Compound  Symmetry  Method  Remark  Result  observed
O3-type CoNaO2  -  r2SCAN+rVV10  -  atomic volume 9 Å³ per atom  -
TcNaAs  P4/nmm  r²SCAN  the magnetic order is undecided  total magnetic moment per atom 0.0 μ_B/atom  -
Ti3Mg2F15  P2/m  r²SCAN  the magnetic order is undecided  total magnetic moment per atom 0.1 μ_B/atom  -
ZnMg4CaP4  Pm  r2SCAN+rVV10  -  density 2.76 g cm⁻³; formation energy ΔEcp relative to the most competing phases 26 meV per atom; E_coh per atom 3.42 eV per atom  -
NaZnSiO4H  P212121  r2SCAN+rVV10  -  calculated band gap 4.0 eV  -
FeBiF6  R-3  r2SCAN+U  -  atomic volume 15 Å³ per atom  -
Fe4MnKCsO9  Cmcm  r2SCANh  -  highest magnetic moment on any atom 3.96 μB; magnetisation μ0M 0.00 T; energy by which FM order is favored over the best competing order -204 meV per magnetic atom  -
BaCd2As2  I4/mmm  HSE06  -  calculated minimum vertical gap between the valence and conduction bands 0.64 eV; density 6.39 g cm⁻³  BaCd2As2 (P-3m1): band gap 0.73 eV (powder, photoluminescence)
BeNa2CsCl5  I4/mcm  r2SCAN+rVV10  -  total magnetic moment per atom 0.0 μ_B/atom  -
CsLuBiF7  Cmcm  HSE06  -  static k value 11  -
ZnBaS2  Pnma  r²SCAN  -  E_f -1.7 eV per atom  -
Al2Tc  I4/mmm  r²SCAN  -  E_f -0.5 eV per atom  -
HgPbO2  R-3m  r2SCAN+rVV10  -  E_f -0.8 eV per atom  -
MnF3  R-3c  r²SCAN  -  highest magnetic moment on any atom 3.40 μB; magnetisation μ0M 0.85 T; magnitude of the spin polarisation of the Fermi-level density of states 100 %  MnF3 (monoclinic, C2/c): ordered moment 4 μB (for Mn, neutron diffraction)
TiNb2Ga  P42/mmc  PBE  -  density 7.38 g cm⁻³; formation energy ΔEcp relative to the most competing phases 55 meV per atom; E_coh per atom 5.70 eV per atom; Fermi-level density of states 1.28 per eV per atom  -
NaRb2P  P63/mmc  HSE06  -  calculated band gap 0.8 eV  -